- Ba2CuBr6 (barium copper bromide) in I4/mmm, tetragonal: TPSS (remark: doubtful: it includes the strain energy of another functional's geometry) formation energy -1.63 eV/atom
- Al4CO4 in Cmc21, orthorhombic, +6.75% shear strain between [010] and [100]: MGGAC mean electron effective mass 0.41 m_e
- NiRh2Ge3 (nickel rhodium germanide) in P-3m1, trigonal: PET-OMat-S (machine-learned potential) shear modulus (Hill average) 5.81 GPa, Young's modulus (Hill average) 17.18 GPa, elastic constant C11 183.5 GPa, elastic constant C12 150.2 GPa, elastic constant C13 137.7 GPa, elastic constant C33 124.5 GPa
- Ta-Fe-Zn compound Ta2FeZn in P4/mmm, tetragonal: DFT-PBEsol lowest optical phonon at the zone centre (negative if imaginary) 102.3 cm⁻¹
- C12H10Se2 in P21/c, monoclinic: HSE06+D3 computed band gap 2.94 eV
- Zr3SiO8 in I-42m, tetragonal: AM05 mean electron effective mass 1.46 m_e
- In4AlAs3Sb2 in Imm2, orthorhombic: MACE-MPA-0 (machine-learned potential) elastic Debye temperature 210.3 K
- Bi2YInO6 (bismuth yttrium indium oxide) in Pc, monoclinic, +2.4% biaxial strain in the (001) plane, other dimensions held: DFT-PBEsol energy relative to the unstrained cell 12.78 meV/atom, mean in-plane stress, positive in tension 5.802 GPa
- TaNb2MoS8 (tantalum niobium molybdenum sulfide) in Pmm2, orthorhombic, -0.5% uniaxial strain along [100]: rev-vdW-DF2 volume 19.0 Å³/atom
- Hf-Pd compound Hf5Pd2 in I4/mmm, tetragonal: mBEEF density of states within about 0.2 eV of the Fermi level 1.131 states/eV per atom
- Pt-Fe-Pd compound Pt2Fe5Pd in Imm2, orthorhombic, on the lattice of Mn2Fe5Pd: DFT (r2SCAN) net magnetic moment 1.77 μB/atom
- Lu-Hf-In compound LuHfIn in P4/nmm, tetragonal: MACE-MPA-0 (machine-learned potential) lowest optical phonon at the zone centre (negative if imaginary) 61.37 cm⁻¹
- La2AsSe in Fmmm, orthorhombic: BEEF-vdW volume 29.5 Å³/atom
- Mo-Ag compound Mo5Ag2 in C2/m, monoclinic: hybrid DFT (HSE06) computed band gap 0.00 eV
- RuCoSi4 in R-3m: PET-OMat-S (machine-learned potential) shear modulus (Hill average) 47.14 GPa, Young's modulus (Hill average) 128.2 GPa, elastic constant C11 198.8 GPa, elastic constant C12 111.8 GPa, elastic constant C13 130.4 GPa, elastic constant C33 244.3 GPa
- Pt-Pd-Cu compound Pt3Pd2Cu in P-3m1, trigonal: PET-OMat-S (machine-learned potential) formation energy -0.09 eV/atom
- MoAs2 (molybdenum arsenide) in C2/m, monoclinic, +2.4% biaxial strain in the (001) plane: DFT-PBEsol density of states within about 0.2 eV of the Fermi level 0.412 states/eV per atom, energy relative to the unstrained cell 16.57 meV/atom, mean in-plane stress, positive in tension 6.360 GPa
- C18H10Cl2 in P-1, triclinic: DD-PBE0 computed smallest direct gap 2.541 eV
- Ga4N2AsSb in P-4m2, tetragonal: WC computed band gap 0.00 eV
- Zn2GeAs3 in Cm, on the lattice of Zn2SnAs3: DFT-PBEsol (remark: doubtful: it relaxed to a cell whose proportions differ from the given one's by over 8%) density of states within about 0.2 eV of the Fermi level 0.452 states/eV per atom
- CdTe (cadmium telluride) in R-3m, rhombohedral: r2SCAN+D3(BJ) computed band gap 0.94 eV; vs lab value: CdTe (zincblende, F-43m): band gap 1.56 eV (300 K)
- In3Ga4P6As in R3m, rhombohedral: DFT-PBEsol volume 22.7 Å³/atom
- Y-Ag-Pb compound YAg2Pb2 in I4/mmm, tetragonal: BLYP (remark: doubtful: it relaxed to a cell whose proportions differ from the given one's by over 8%) volume 28.1 Å³/atom
- BClBrI in P21/m, -0.5% biaxial strain in the (010) plane: rev-vdW-DF2 computed smallest direct gap 3.278 eV
- CS2 in Pnma, orthorhombic, at 1 GPa: MACE-MPA-0+D3(BJ) (machine-learned potential) (remark: doubtful: it relaxed to a cell whose proportions differ from the given one's by over 8%) lowest optical phonon at the zone centre (negative if imaginary) 48.41 cm⁻¹
- SnBr2 in Pnma: DFT (LDA) (remark: doubtful: it includes the strain energy of another functional's geometry) formation energy -1.03 eV/atom; vs lab value: formation enthalpy -63.6 kcal/mol (single crystal, 298 K)
- Mg2ScTiIr2Zn2 in P-4m2: DFT-PBEsol lowest optical phonon at the zone centre (negative if imaginary) 57.72 cm⁻¹
- elpasolite Cs2NaYBr6 in Fm-3m: rSCAN volume 36.2 Å³/atom; vs lab value: volume 36.12 Å³/atom (diffraction)
- Zn5HgS6 in P1, on the lattice of Zn5HgSe6: DFT-PBEsol onset of strong absorption (10 per μm) 2.746 eV, reflectance at 589 nm 23.50 %, refractive index at 589 nm 2.856, extinction coefficient at 589 nm 0.256, refractive index at 193 nm 1.993, extinction coefficient at 193 nm 1.992
- Ta-Nb-Ni-Al compound TaNb2Ni2Al7 in Cm, monoclinic, +2% biaxial strain in the (100) plane: DFT (LDA) density of states within about 0.4 eV of the Fermi level 0.641 states/eV per atom
- marcasite FeS2 in Pnnm, -1.2% uniaxial strain along [010]: TPSS mean electron effective mass 1.60 m_e
- RuF2Cl2 in Cmmm, orthorhombic: MS-PBEl (remark: not the ground state) mean electron effective mass 2.48 m_e